* O6ScSi2 [P-1, No. 2]: r²SCAN ΔE_f -3.1 eV atom⁻¹
* Hg2Na3 [R-3m, No. 166]: the learned potential PET-MAD, at its own relaxed structure and not DFT's volume V after geometry optimisation with a machine-learned force field 25.00 Å³/atom, MLIP formation energy (MLIP-relaxed structures) -0.188 eV atom⁻¹, MLIP energy above competing phases (MLIP-relaxed structures) 43 meV per atom [measured: Hg2Na3 (P42/mnm): formation enthalpy = -94.4 kJ/mol, or -0.196 eV/atom; Hg2Na3 (P42/mnm): volume = 28.31 Å³/atom (diffraction)]
* chalcopyrite NaPN2 [I-42d]: HSE06 calculated energy gap 6.2 eV
* K2ReCl2F4 [Cmc21]: r²SCAN calculated energy gap 2.1 eV
* Pt3Se2 [P2_1/m, No. 11]: r2SCAN+rVV10 magnetic moment 0.0 μB per atom
* N2NaNb [R-3m, No. 166]: r²SCAN average volume per atom 12 Å³/atom
* B7Br6Cl8Fe2N7NiV4 [P1, No. 1]: r2SCAN+rVV10 (remark: the magnetic order is undecided) maximum local magnetic moment 3.56 μ_B, J_s 0.00 T
* Mg3Mn2N4 [P2/m, No. 10]: r²SCAN magnetic moment 0.0 μB per atom
* Sr3Mo2Al3 [Cmcm]: r²SCAN average volume per atom 30 Å³/atom
* Mg2Hf3Ta2N8H2 [R-3m]: r²SCAN average volume per atom 10 Å³/atom
* CoBr2 [Pnma]: r2SCAN+rVV10 ΔE_f -0.6 eV atom⁻¹ [measured: CoBr2 (CdI2 type, P-3m1): formation enthalpy = -51 kcal/mol (298 K)]
* Fe6HMn2 [Fm-3m, No. 225]: r²SCAN K_0 159 GPa
* F6RaZr [Fm-3m, No. 225]: HSE06 calculated E_g (direct) 8.91 eV
* O3Sr4 [P4/nmm, No. 129]: PET-MAD, harmonic, on a structure that the potential relaxed and DFT didn't lowest Γ-point optical phonon frequency from a machine-learned potential (negative if imaginary) 14 cm^-1, maximum phonon frequency at Γ from a machine-learned interatomic potential (no NAC) 439 cm^-1, MLIP-predicted frequency of the softest cell-doubling mode (negative for an unstable mode) 4 cm^-1, MLIP minimum phonon frequency ω_min (negative if imaginary, otherwise 0) 0 cm^-1, highest phonon frequency from a machine-learned interatomic potential 439 cm^-1, MLIP-predicted mean phonon wavenumber 197 cm^-1
* AuHfTiO5 [P21/c]: r2SCAN+U average volume per atom 13 Å³/atom
* AuGeV2 [Pmmn, No. 59]: r²SCAN calculated energy gap 0.0 eV
* Cu5Li5Na4SiTe9 [C222_1, No. 20], (100)-oriented surface: r²SCAN surface energy σ 0.2 J/m^2
* Ba2CrO6Ru [R-3m, No. 166]: r2SCANh band gap calculated with the r2SCANh hybrid functional 1.87 eV, r²SCANh direct–fundamental gap difference 0.03 eV
* LiFeSiO4 [C2221]: r²SCAN density 3.00 g/cm³, energy relative to the most stable decomposition products 59 meV per atom, cohesive energy E_c 5.55 eV atom⁻¹
* Co3Si5 [C2/m, No. 12]: r2SCAN+DMFT at 600 K with a fixed double counting, paramagnetic E_g (DMFT, paramagnetic) 0.0 eV, mass renormalisation factor within DMFT 1.10, DMFT electronic specific heat coefficient per formula unit 4.0 mJ/(mol K²), maximum DMFT instantaneous local moment √⟨m_z²⟩ 1.28 μ_B, largest persistent on-site moment along one axis in the paramagnetic DMFT solution 0.07 μ_B
* AlCePt [Imm2, No. 44], (010)-oriented surface: r²SCAN surface energy σ 1.2 J/m^2
* Ba2Sb2Te5 [P21]: r²SCAN magnetic moment 0.0 μB per atom
* CoTe2 [P-3m1, No. 164]: r2SCAN+D4 density 7.70 g/cm³, energy relative to the most stable decomposition products 21 meV per atom, density of states at the Fermi energy 0.45 per eV per atom [measured: CoTe2 (marcasite, Pnnm): density = 8 g/cm³ (from X-ray cell)]
* Ti2BC [C2/m], (40-3) surface: r²SCAN surface energy σ 2.4 J/m^2
* Ni3Sn4 [C2/m, No. 12], (10-1)-oriented surface, spin-restricted: r²SCAN surface energy σ 1.0 J/m^2
* AgBaInP2 [I-4m2, No. 119]: HSEsol calculated energy gap 0.6 eV
* IrMnO6Ti [Pmn2_1, No. 31]: r2SCAN+U average volume per atom 10 Å³/atom
* S6Sb3V [Cmcm, No. 63]: r2SCAN+rVV10 magnetic moment 0.2 μB per atom
* CoPd2Zn3 [P4/mmm]: GGA-PBEsol magnetic moment 0.0 μB per atom
* NaLaCr2O4 [P4/mmm]: r2SCAN+U density 5.33 g/cm³, energy relative to the most stable decomposition products 148 meV per atom
* N5P3 [C2, No. 5]: a learned potential, on a structure that the potential relaxed and DFT didn't MLIP-relaxed volume (no DFT relaxation) 10.07 Å³/atom, energy of formation ΔE_f from a machine-learned interatomic potential at the geometry optimized with that potential rather than DFT -0.183 eV atom⁻¹, ML-potential decomposition energy (negative if stable, structure relaxed by the potential and not by DFT) 134 meV per atom [measured: N5P3 (Imm2): volume = 9.25 Å³/atom (diffraction); N5P3 (phase not stated): formation enthalpy = -70.4 kcal/mol (from red P)]
* C4TaTi3 [P4/mmm, No. 123]: r²SCAN K_0 284 GPa